Q: What does GGA-PBE give for the scandium indium nitride Sc3In2N5 in C2/m?
A: The ΔHf is -1.19 eV per atom.

Q: What does GGA-PBEsol give for Ti2Ta2Ru5Al in Amm2?
A: The ΔHf is -0.62 eV per atom.

Task: estimate the r²SCAN result for rocksalt CaS in Fm-3m.
Answer: ΔHf -2.48 eV per atom
In experiments on it, the formation enthalpy is -480 kJ/mol (298 K).

Q: What does r²SCAN give for the zirconium vanadium sulfide ZrVS4 in P-3m1 (remark: doubtful: it includes the strain energy of another functional's geometry)?
A: The ΔHf is -1.34 eV per atom.

Q: What does MACE-MPA-0 (machine-learned potential) give for LaGa2 intermetallic in P6/mmm?
A: The ΔHf is -0.72 eV per atom.
In experiments on it, the formation enthalpy is -208 kJ/mol (give or take 0.025, by direct synthesis calorimetry).

Q: What does GGA-PBE give for TiCSi2O8 in C2?
A: The ΔHf is -2.28 eV per atom.

Q: What does MACE-MPA-0 (machine-learned potential) give for MnCoNi6 in C2/m?
A: The ΔHf is -0.04 eV per atom.

Task: estimate the RPBE result for ε-NbN in P63/mmc (remark: doubtful: it includes the strain energy of another functional's geometry).
Answer: ΔHf -0.98 eV per atom
In experiments on NbN (ε, hexagonal, P63/mmc), the formation enthalpy is -236.6 kJ/mol.

Task: estimate the GGA-PBEsol result for the magnesium cadmium zinc selenide MgCdZn2Se4 in Cm.
Answer: ΔHf -0.76 eV per atom

Q: What does r²SCAN+D3(BJ) give for the hafnium titanium selenide Hf3TiSe8 in C2/m?
A: The ΔHf is -1.49 eV per atom.

Q: What does r²SCAN give for LuYOsCu intermetallic in F-43m?
A: The ΔHf is -0.30 eV per atom.

Task: estimate the BLYP result for HfGeTi2O8 in P422 (remark: doubtful: it includes the strain energy of another functional's geometry).
Answer: ΔHf -2.65 eV per atom

Task: estimate the GGA-PBE result for the gallium germanide GaGe in P63/mmc.
Answer: ΔHf 0.17 eV per atom

Q: What does PET-OMat-S (machine-learned potential) give for TaReS2Te2 in P-6m2 (remark: doubtful: it includes the strain energy of another functional's geometry)?
A: The ΔHf is -0.19 eV per atom.

Q: What does GGA-PBE give for Y2CoGa8 intermetallic in P4/mmm?
A: The ΔHf is -0.49 eV per atom.

Q: What does LAK give for the thallium gallium aluminum phosphide TlGa3AlP5 in R3m (remark: doubtful: it includes the strain energy of another functional's geometry)?
A: The ΔHf is -0.40 eV per atom.

Q: What does GGA-PBE give for Ge2InTaO6 in P4/mmm?
A: The ΔHf is -1.41 eV per atom.

Task: estimate the LDA result for BiVS4 in P-6m2 (remark: doubtful: it includes the strain energy of another functional's geometry).
Answer: ΔHf -0.36 eV per atom

Task: estimate the GGA-PBE result for NiCu2Al3 intermetallic in Fmm2 (remark: doubtful: it includes the strain energy of another functional's geometry).
Answer: ΔHf -0.15 eV per atom

Q: What does PBE+D3(BJ) give for Re4S3Se5 in Cm?
A: The ΔHf is -0.31 eV per atom.

Task: estimate the PBE+D3(BJ) result for MoVS2Se2 in P-6m2.
Answer: ΔHf -0.83 eV per atom

Task: estimate the r²SCAN result for Hf3CN2 in C2/m.
Answer: ΔHf -1.78 eV per atom

Q: What does MS2 give for V6PN2 in P-31m (P-31m order with 33% unlike pairs) (remark: doubtful: it includes the strain energy of another functional's geometry)?
A: The ΔHf is -0.69 eV per atom.

Task: estimate the rev-vdW-DF2 result for GaBS2 in P-6m2.
Answer: ΔHf -0.45 eV per atom

Q: What does PET-OMAD-S (machine-learned potential) give for Pb2Bi in P6/mmm?
A: The ΔHf is 0.07 eV per atom.

Q: What does MACE-MPA-0 (machine-learned potential) give for Cd2SnSiO6 in R3?
A: The ΔHf is -1.83 eV per atom.

Q: What does PET-MAD-S 1.6 (machine-learned potential) give for the tantalum tungsten molybdenum nitride TaWMoN3 in R3?
A: The ΔHf is -0.65 eV per atom.

Task: estimate the PET-OMAD-S (machine-learned potential) result for Pt8In2Bi intermetallic in P4/mmm.
Answer: ΔHf -0.26 eV per atom

Task: estimate the r²SCAN result for LiAg3 intermetallic in P63/mmc.
Answer: ΔHf -0.12 eV per atom

Q: What does PBE+U give for Sr2Sc2CoO6 in Cmce?
A: The ΔHf is -2.96 eV per atom.

Q: What does rSCAN give for CsSnI3 in P4/mbm (remark: doubtful: it includes the strain energy of another functional's geometry)?
A: The ΔHf is -1.18 eV per atom.

Task: estimate the PBEsol+D3 result for In4TeSe2S in P3m1.
Answer: ΔHf -0.47 eV per atom